Computed values

HSEsol+SOC gives the (010) surface of ScBiO3 in P21/c (11.1 Å film) a computed smallest valence-to-conduction band gap at the same k-point of 3.041 eV.

r²SCAN gives the (010) surface of Ag$_{2}$AsSe$_{3}$ in Imm2 (6.0 Å film) a γ$_{surf}$ of 0.23 J/m2.

r²SCAN predicts that 4H-Ge in P6$_{3}$/mmc has a mean atomic volume of 22.9 A^3/atom. Experiment gives Ge (Fd-3m) a volume of 22.64 Å³/atom (298 K, diffraction).

HISS predicts that the (100) surface of Zr2PtGa2 in P4/mbm (9.7 Å film) has a density of states within about 0.2 eV of the Fermi energy of 0.427 states/eV per atom.

HISS gives Ta2Ti3WRu6 in Immm a density of states within about 0.4 eV of the Fermi energy of 0.272 states/eV per atom and a ΔE$_{mix}$ vs. Immm Ta$_{5}$WRu$_{6}$ and Immm Ti$_{5}$WRu$_{6}$ of 46.75 meV per atom.

HSE gives BiNi$_{4}$Zr$_{3}$AsSb$_{2}$ in I222 a mean atomic volume of 19.5 A^3/atom.

r²SCAN predicts that Sc4As3Se in Pm-3m has a density of states within about 0.4 eV of the Fermi energy of 0.252 states/eV per atom, a Hill-averaged shear modulus G$_{H}$ of 62.88 GPa, a Hill Young's modulus E$_{H}$ of 153.9 GPa, an elastic tensor component C$_{11}$ of 207.7 GPa, an elastic tensor component C$_{12}$ of 35.26 GPa and an elastic tensor component C$_{44}$ of 50.80 GPa.

MACE-MPA-0 (machine-learned potential) gives Fe2RhAu5Al4 in I4/mmm a mean atomic volume of 15.4 A^3/atom.